Computed values

Task: estimate the DFT (PBEsol) result for Au2MgS4Sn (No. 121).
Answer: V/N 23.0 A^3/atom

Task: estimate the rev-vdW-DF2 result for HgSSn (No. 63) (at 1 GPa).
Answer: V/N 25.7 A^3/atom

Q: What does DFT (PBEsol) give for As4BaCaZn4 (No. 65)?
A: The V/N is 21.2 A^3/atom.

Q: What does DFT (PBEsol) give for Al3Fe2Pt (No. 123) (+2% [100] uniaxial strain)?
A: The V/N is 12.3 A^3/atom.

Task: estimate the DFT (r2SCAN) result for Al5Cu2Ni2Si3 (No. 42).
Answer: V/N 14.4 A^3/atom

Task: estimate the DFT (r2SCAN) result for Ca3Pt4Y (No. 139) (+1.5% [001] uniaxial strain).
Answer: V/N 21.0 A^3/atom

Task: estimate the HSE06+D3 result for As2O2S (No. 1) (P1 ordering, 67% unlike pairs).
Answer: V/N 21.0 A^3/atom

Task: estimate the DFT (r2SCAN) result for Ir3Pt3Rh2 (No. 21).
Answer: V/N 14.5 A^3/atom

Q: What does hybrid DFT (HSE06) give for Rb2Sb2Sn (No. 72)?
A: The V/N is 44.0 A^3/atom.

Task: estimate the hybrid DFT (HSE06) result for merenskyite (PdTe2) (+3% (10-10) biaxial strain).
Answer: V/N 25.4 A^3/atom
When unstrained PdTe2 (P-3m1) is measured, the volume is 23.90 Å³/atom (113 K, diffraction).

Task: estimate the DFT (PBEsol) result for BFe2 (No. 140) (-2.4% (001) biaxial strain).
Answer: V/N 8.4 A^3/atom
Experimentally, unstrained BFe2 (I4/mcm) has a volume of 9.24 Å³/atom (diffraction).

Task: estimate the DFT (PBEsol) result for Cr2N4TiV (No. 25) (at 3 GPa) (remark: doubtful).
Answer: V/N 8.6 A^3/atom